Computed values

PBE+U gives Gd3MnGaS7 (space group P63) a net magnetic moment of 0.00 μB per atom.
DFT-PBE gives Sr$_5$Rh$_{12}$Co$_2$C$_{10}$ (space group #69) a net magnetic moment of 0.00 μB per atom.
DFT-PBE gives Fe$_4$N (space group #221) a net magnetic moment of 2.03 μB per atom. When Fe4N (Pm-3m) is measured, the saturation moment per atom is 1.76 μB (γ', low temperature).
DFT-PBEsol gives VRh$_2$Sn (space group #139) (+1% (001) biaxial strain, out-of-plane dimension fixed) a net magnetic moment of 0.30 μB per atom.
rVV10 predicts that CrFeRh2 (space group Pmmm) (remark: doubtful) has a net magnetic moment of 0.53 μB per atom.
DFT-PBE predicts that NiAs-type CrTe (space group P63/mmc) (+2.25% shear strain between [11-20] and [0001]) has a net magnetic moment of 1.92 μB per atom. Experiment gives unstrained CrTe (hexagonal pyrrhotite structure, P63/mmc) a saturation moment per atom of 1.2 μB (0 K).
DFT-PBEsol predicts that Y$_2$Mn$_2$AlSb (space group #38) has a net magnetic moment of 0.91 μB per atom.
DFT-PBE predicts that NiAs-type MnSb has a net magnetic moment of 1.60 μB per atom. Measurements on it find a saturation moment per atom of 1.75 μB (0 K).
DFT-PBEsol gives Cr$_6$AlSiC$_4$ (space group #187) a net magnetic moment of 0.28 μB per atom.
DFT-r2SCAN predicts that TiRuAl2 (space group Fm-3m) (at 4.5 GPa) (remark: doubtful) has a net magnetic moment of 0.14 μB per atom.
DFT-PBEsol predicts that NiCu$_3$ (space group #166) has a net magnetic moment of 0.04 μB per atom.
DFT (LDA) gives ordered CrSe$_{0.5}$Te$_{0.5}$ (space group #38) (-0.75% biaxial strain parallel to (100)) a net magnetic moment of 0.00 μB per atom.
DFT-PBEsol gives Ba$_2$CuS$_3$ (space group #174) (P = 1.5 GPa) a net magnetic moment of 0.00 μB per atom.
DFT-r2SCAN gives FeNiB$_2$ (space group #119) (-3.6% biaxial strain parallel to (001)) a net magnetic moment of 0.43 μB per atom.
PBE+U predicts that GdRuB$_4$ (space group #55) has a net magnetic moment of 1.17 μB per atom.
DFT (LDA) gives MnZnTe2 (space group R3m) (remark: not the ground state) a net magnetic moment of 1.24 μB per atom.
DFT-PBEsol predicts that a sheet of TaVSe2S2 has a net magnetic moment of 0.17 μB per atom.
DFT-r2SCAN gives GdYP$_2$ (space group #166) a net magnetic moment of 1.75 μB per atom.
vdW-DF-C09 predicts that Mg$_3$VO$_4$ (space group #221) has a net magnetic moment of 0.00 μB per atom.
DFT (LDA) gives TiCo$_6$Ge$_3$Si$_3$ (space group #156) a net magnetic moment of 0.00 μB per atom.
DFT-PBEsol predicts that cubic double perovskite Sr$_2$NiWO$_6$ (-2.4% biaxial strain parallel to (111)) has a net magnetic moment of 0.20 μB per atom.
AM05 predicts that MnTiPSb (space group #156) (P = 2 GPa) has a net magnetic moment of 0.68 μB per atom.
DFT (LDA) predicts that MgCrPBr (space group #25) has a net magnetic moment of 1.00 μB per atom.
DFT-PBE gives MgFeO$_3$ (space group #148) (+3% biaxial strain parallel to (0001)) a net magnetic moment of 0.40 μB per atom.
DFT-PBE gives SrRuO$_3$ (space group #140) (ε_[110] = +2%, uniaxial) a net magnetic moment of 0.37 μB per atom. In the lab, unstrained SrRuO3 (orthorhombic perovskite, Pnma) shows a saturation moment per atom of 0.32 μB (single crystal, magnetization).
DFT-PBE predicts that Mn$_4$O$_3$S$_3$ (space group #155) (+3% biaxial strain parallel to (0001)) has a net magnetic moment of 0.00 μB per atom.
DFT (LDA) gives MnGeTe2 (space group Pmmm) a net magnetic moment of 0.00 μB per atom.
PBE+U gives CdMn3Rh8O16 (space group P-4m2) a net magnetic moment of 0.18 μB per atom.
DFT-r2SCAN predicts that FeCoPtNi (space group #47) (P = 6 GPa) has a net magnetic moment of 1.53 μB per atom. In the lab, Fe0.25Co0.25Ni0.25Pt0.25 (alloy, Fm-3m) at ambient pressure shows a saturation moment per atom of 1.456 μB (50 K, isothermal magnetization curve).
DFT-PBE predicts that SrMnS$_3$ (space group #186) has a net magnetic moment of 0.59 μB per atom.
DFT-PBEsol gives TaVSe$_5$ (space group #107) a net magnetic moment of 0.08 μB per atom.
DFT-PBEsol predicts that Fe$_2$PtNi$_5$ (space group #123) has a net magnetic moment of 1.20 μB per atom.